Simulation summary

At the r2SCAN level, MgCu<sub>2</sub>SnSe<sub>4</sub> [P-42m, No. 111] shows an electronic density of states near the Fermi level (within about 0.2 eV) of 0.115 states/eV per atom.

According to SOGGA11, W<sub>2</sub>Mo<sub>2</sub>GeSi<sub>7</sub> [P4mm, No. 99] has a formation energy from the elements of -0.25 eV per atom.

According to LDA, LuF<sub>3</sub> [Pm-3m, No. 221] (R-3c before relaxation) (remark: doubtful: it includes the strain energy of another functional's geometry) has an energy relative to the Pm-3m phase of -0.01 meV per atom.

According to PET-OMAD-S (machine-learned potential), HfNb<sub>5</sub>Au<sub>2</sub> [P-4m2, No. 115] has an incompressibility of 169 GPa.

According to OFR2, HgSnBiAs [I212121] has a cell volume per atom of 32.5 A^3/atom.

According to HSE06, 2H-GaSb has a theoretical E<sub>gap</sub> of 0.75 eV. Measurements on GaSb (P63mc) find a band gap of 0.84 eV (nanostructure, monochromated valence EELS onset).

According to PBEsol, LaScCuSi2 [I-4m2] has an incompressibility of 93 GPa.

According to PBEsol, ZnSiSb2 [I-42d] (+1% biaxial strain in the (100) plane, other dimensions held) has a lowest zone-center optical phonon frequency (negative if imaginary) of 54.72 cm⁻¹.

At the vdW-DF3-opt1 level, ZrIr2Zn [P4/mmm] shows an electronic density of states near the Fermi level (within about 0.2 eV) of 0.227 states/eV per atom and a ⟨v<sub>F</sub>⟩ of 5.807 10⁵ m/s.

At the LAK level, Ti<sub>2</sub>C [P-3m1, No. 164] shows a cell volume per atom of 13.6 A^3/atom.

According to rev-vdW-DF2, HfTiNb<sub>8</sub> [Cmmm, No. 65] has a theoretical E<sub>gap</sub> of 0.00 eV.

According to SevenNet-0 (machine-learned potential), MAX-phase V<sub>2</sub>GaC (-1.5% isotropic strain within the (0001) plane) (remark: without LO-TO splitting) has a highest phonon wavenumber at q = 0 (without LO–TO splitting) of 523 cm⁻¹.